Computed values

Task: estimate the BEEF-vdW result for triclinic Hg7InS6Cl5 (P-1).
Answer: V/N 29 A^3/atom
In experiments on it, the volume is 25.02 Å³/atom (293 K, diffraction).

Task: estimate the optB88-vdW result for α-quartz GeO2 (P3121).
Answer: V/N 14 A^3/atom
Experiment gives GeO2 (P3121) a volume of 13.53 Å³/atom (diffraction).

Task: estimate the HSE06 result for Zr2Co (I4/mcm).
Answer: V/N 19 A^3/atom
Experimentally, it has a volume of 18.62 Å³/atom (diffraction).

Task: estimate the r²SCANh result for CsCl-type ZrIr.
Answer: V/N 18 A^3/atom
As measured, it has a volume of 18.26 Å³/atom (diffraction).

Q: What does PBE+D3 give for tetragonal TiRh?
A: The V/N is 14 A^3/atom.
When TiRh (P4/mmm) is measured, the volume is 14.60 Å³/atom (diffraction).

Task: estimate the revPBE result for C15 LaPt2 (Fd-3m).
Answer: V/N 21 A^3/atom
In experiments on LaPt2 (Fd-3m), the volume is 19.43 Å³/atom (diffraction).

Task: estimate the revPBE+D3 result for monoclinic LiV3O8 (P21/m).
Answer: V/N 11 A^3/atom
In the lab, it shows a volume of 11.48 Å³/atom (diffraction).

Task: estimate the PBE result for monoclinic K3Ta2AsS11 (Cc).
Answer: V/N 27 A^3/atom
In experiments on it, the volume is 24.22 Å³/atom (100 K, diffraction).

Q: What does rev-vdW-DF2 give for pyrite-type MnTe2?
A: The V/N is 23 A^3/atom.
Experimentally, it has a volume of 27.89 Å³/atom (diffraction).

Q: What does OFR2 give for 1T-TiSe2 (P-3m1)?
A: The V/N is 22 A^3/atom.
Experiment gives it a volume of 21.80 Å³/atom (diffraction).

Task: estimate the rVV10 result for orthorhombic In4Te3 (Pnnm).
Answer: V/N 34 A^3/atom
When it is measured, the volume is 31.62 Å³/atom (diffraction).

Q: What does rVV10 give for hcp Os?
A: The V/N is 15 A^3/atom.
In the lab, it shows a volume of 13.99 Å³/atom (diffraction).

Task: estimate the HSE06+D3 result for tetragonal AgInS2.
Answer: V/N 24 A^3/atom
Experimentally, AgInS2 (I-42d) has a volume of 24.16 Å³/atom (diffraction).

Task: estimate the r²SCAN+D3 result for hübnerite (MnWO4) (remark: D3 may have made this false).
Answer: V/N 11 A^3/atom
In experiments on it, the volume is 11.58 Å³/atom (diffraction).

Q: What does PBE give for Heusler Pd2TiSn (Fm-3m)?
A: The V/N is 17 A^3/atom.

Q: What does RPBE give for ZrS3 (P21/m)?
A: The V/N is 26 A^3/atom.

Q: What does r²SCAN0 give for perovskite GdScO3?
A: The V/N is 12 A^3/atom.
In experiments on it, the volume is 12.47 Å³/atom (diffraction).

Q: What does r²SCAN give for Ti2AlC MAX phase (P63/mmc)?
A: The V/N is 14 A^3/atom.

Q: What does MACE-MPA-0 (a learned potential that was trained on PBE), at its own relaxed structure and not DFT's give for tiemannite (HgSe)?
A: The V/N is 31 A^3/atom.
In the lab, HgSe (F-43m) shows a volume of 28.07 Å³/atom (diffraction).

Task: estimate the PET-OMat (a learned potential that was trained on PBE), at its own relaxed structure and not DFT's result for Heusler Co2FeSi.
Answer: V/N 11 A^3/atom

Task: estimate the MS2 result for kyawthuite (BiSbO4) (C2/c).
Answer: V/N 13 A^3/atom
As measured, it has a volume of 12.86 Å³/atom (293 K, diffraction).

Q: What does HSEsol give for α-CdSO4 (Pmn21)?
A: The V/N is 12 A^3/atom.
In the lab, it shows a volume of 12.12 Å³/atom (diffraction).

Q: What does r²SCANh give for SrAl2O4 (P21)?
A: The V/N is 14 A^3/atom.
Measurements on it find a volume of 13.71 Å³/atom (diffraction).

Task: estimate the HSE06+D3 result for zinc-blende CuCl.
Answer: V/N 19 A^3/atom
Experiment gives it a volume of 19.90 Å³/atom (diffraction).

Q: What does r²SCAN give for tetragonal Li2EuGeS4 (I-42m)?
A: The V/N is 20 A^3/atom.

Task: estimate the r²SCAN+D3 result for orthorhombic MoPt (Pmma).
Answer: V/N 15 A^3/atom

Task: estimate the rVV10 result for B1 RbF.
Answer: V/N 22 A^3/atom
In the lab, RbF (Fm-3m) shows a volume of 22.43 Å³/atom (diffraction).

Q: What does SCAN give for Mn5Si3O12 (Ia-3d)?
A: The V/N is 10 A^3/atom.
In experiments on it, the volume is 10.40 Å³/atom (diffraction).

Task: estimate the HSE06 result for ferroelectric LiTaO3 (R3c).
Answer: V/N 11 A^3/atom
Measurements on it find a volume of 10.56 Å³/atom (diffraction).

Q: What does r²SCANh give for Bi2MoO6 (P21/c)?
A: The V/N is 15 A^3/atom.
As measured, Bi2MoO6 (Pca21) has a volume of 13.59 Å³/atom (diffraction).

Task: estimate the PBE+D3 result for rock-salt ZrC.
Answer: V/N 13 A^3/atom
As measured, it has a volume of 12.98 Å³/atom (298 K, diffraction).

Q: What does r²SCAN give for A15 Zr3Au?
A: The V/N is 21 A^3/atom.
Measurements on it find a volume of 20.64 Å³/atom (diffraction).